First-principles data

Formula & Symmetry & Case & experiment & Theory & Remark & Result \\
\hline
CoVSi & P-62m & - & - & r2SCAN meta-GGA & doubtful: it includes the strain energy of another functional's geometry & formation energy per atom -0.50 eV/atom \\
HfTa & Pm-3m & -1.5% biaxial strain in the (001) plane & - & HSE06 hybrid DFT & - & volume per atom 20.3 Å³/atom \\
sulfur(IV) oxide (SO$_{2}$) & P4$_{2}$/mbc & - & - & HSE06+D3 & - & calculated band gap E$_{g}$ 6.07 eV \\
Ni$_{5}$Pt$_{4}$Fe$_{2}$Mn$_{2}$ & Cm & - & - & r2SCAN meta-GGA & - & a-axis length 13.42 Å; b 3.732 Å; lattice constant c 9.482 Å; ρ 12.80 g/cc; mean NN distance 2.496 Å; lattice angle β of the conventional cell 134.9 ° \\
manganese tellurite (MnTeO$_{3}$) & P2$_{1}$/c & - & - & r2SCAN meta-GGA & not the ground state & formation energy per atom -1.49 eV/atom \\
Bi$_{2}$Ni$_{3}$Te$_{2}$ & C2/m & - & - & DFT (PBEsol) & - & volume per atom 20.2 Å³/atom \\
HfTa2C & Cmcm & - & - & LAK & doubtful: it includes the strain energy of another functional's geometry & energy relative to the Cmmm ordering with 67% unlike pairs 148.1 meV atom⁻¹ \\
MnLaGe & P4/nmm & uniaxially strained by +1% along [001] & unstrained MnLaGe (P4/nmm): ordered moment 2.41 μB (for Mn, 280 K, neutron powder diffraction) & r2SCAN+SOC & - & DOS near E$_{F}$ (about ±0.2 eV) 0.911 states/eV per atom; largest atomic spin magnetic moment 3.458 Bohr magnetons; largest absolute orbital contribution to an atom's magnetic moment 0.003 Bohr magnetons \\
Al$_{2}$AgS$_{4}$ & P-42m & ε$_{biax}$ = +1.5% in the (001) plane, all other strains zero & - & r2SCAN+D3(BJ)-ATM & - & calculated band gap E$_{g}$ 0.00 eV \\
HgPd$_{8}$Ge$_{2}$ & C2/m & - & - & SG4 & doubtful: it includes the strain energy of another functional's geometry & formation energy per atom -0.38 eV/atom \\
MoCs$_{3}$O$_{3}$H$_{3}$ & R3 & - & - & PET-MAD-S 1.6+D3(BJ) (machine-learned potential) & without LO-TO splitting & highest phonon wavenumber at q = 0 (without LO–TO splitting) 1450 cm⁻¹ \\
In$_{2}$Pt$_{2}$Mg$_{3}$ & R-3m & - & - & MACE-MPA-0 (machine-learned potential) & without LO-TO splitting & highest phonon wavenumber at q = 0 (without LO–TO splitting) 290 cm⁻¹ \\
SrCaCuO2F2 & Cmcm & - & - & DFT (PBEsol) & without LO-TO splitting & highest phonon wavenumber at q = 0 (without LO–TO splitting) 530 cm⁻¹ \\
C$_{2}$H$_{10}$N$_{2}$OSe$_{3}$W & P2$_{1}$/c & - & - & DFT-LDA & - & m$_{e}$* 2.32 m_e \\
RuOsNa$_{2}$F$_{12}$ & C2 & - & - & r2SCAN meta-GGA & doubtful: it includes the strain energy of another functional's geometry & formation energy per atom -2.31 eV/atom \\
VTaTi$_{2}$N$_{2}$ & P4mm & - & - & PET-OMat-S (machine-learned potential) & - & volume per atom 12.1 Å³/atom \\
Au3Pt4Si & P4/mmm & at 9 GPa & - & HLE17 & - & DOS near E$_{F}$ (about ±0.2 eV) 0.341 states/eV per atom \\
ScRhPtSn & I-4m2 & - & - & LAK & - & DOS near E$_{F}$ (about ±0.2 eV) 0.299 states/eV per atom; Fermi-surface average of v$_{F}$ 3.628 10⁵ m/s \\
Al$_{3}$Co$_{4}$Nb & I4/mmm & +2% equibiaxial strain in (001) & - & r2SCAN meta-GGA & - & volume per atom 12.5 Å³/atom \\
Bi & I4/mmm & - & Bi (R-3m): volume 35.07 Å³/atom (78 K, diffraction) & r2SCAN meta-GGA & - & volume per atom 31.3 Å³/atom \\
SnGe$_{3}$C$_{2}$ & P3m1 & - & - & DFT (PBEsol) & - & volume per atom 16.9 Å³/atom \\
Mo$_{3}$W$_{2}$Al$_{4}$ & P-3m1 & - & - & RPA@r2SCAN & - & formation energy per atom 0.07 eV/atom \\
Ba2TiSnO6 & P4/mmm & - & - & PBEsol0 & - & calculated band gap E$_{g}$ 4.93 eV \\
Co$_{3}$IrRu$_{3}$ & R3m & - & - & MACE-MPA-0 (machine-learned potential) & - & second-order elastic constant C$_{44}$ 130.3 GPa; ν (Hill average) 0.262; v$_{L}$ (polycrystal) 6.194 km s⁻¹; transverse sound velocity v$_{t}$ of the polycrystalline aggregate 3.520 km s⁻¹; Debye temperature (elastic) 495.8 K \\
FePt4PdAs & P4/mmm & - & - & SevenNet-0 (machine-learned potential) & - & volume per atom 15.8 Å³/atom \\
Ni$_{2}$Pt$_{2}$Co$_{3}$Mn & P-4m2 & 16 GPa & - & r2SCAN meta-GGA & - & volume per atom 11.6 Å³/atom \\
MgSr$_{2}$O$_{2}$I$_{2}$ & C2/m & - & - & r2SCAN-L & - & m$_{e}$* 0.34 m_e \\
C$_{8}$H$_{8}$BrNSe$_{2}$ & P2$_{1}$ & 2 GPa & - & SOGGA11 & - & m$_{e}$* 2.28 m_e \\
Na$_{2}$H$_{11}$PO$_{8}$ & Pmn2$_{1}$ & - & volume 9.40 Å³/atom (diffraction) & r2SCAN+D3(BJ)-ATM & - & volume per atom 9.3 Å³/atom \\
Zn$_{2}$BeCaS$_{4}$ & I-42m & - & - & r2SCAN meta-GGA & - & strong-absorption edge at α = 10 × 10⁴ cm⁻¹ 3.935 eV; optical reflectivity at a wavelength of 589 nm 17.28 %; refractive index n (λ = 589 nm) 2.423; k at 589 nm 0.000; refractive index n (λ = 193 nm) 2.265; k at 193 nm 1.852 \\
Al$_{3}$AuTi$_{4}$ & P4/mmm & - & - & DFT (PBEsol) & - & second-order elastic constant C$_{33}$ 176.5 GPa; second-order elastic constant C$_{44}$ 113.8 GPa; ν (Hill average) 0.281; v$_{L}$ (polycrystal) 5.936 km s⁻¹; transverse sound velocity v$_{t}$ of the polycrystalline aggregate 3.278 km s⁻¹; Debye temperature (elastic) 432.8 K \\
Sn$_{4}$Pt & Ccce & [010]–[001] shear strain: +0.75% & - & r2SCAN meta-GGA & - & mean NN distance 2.801 Å; d$_{min}$(Pt–first shell) 2.801 Å; maximum first-shell Pt–neighbour separation r$_{max}$ 2.818 Å \\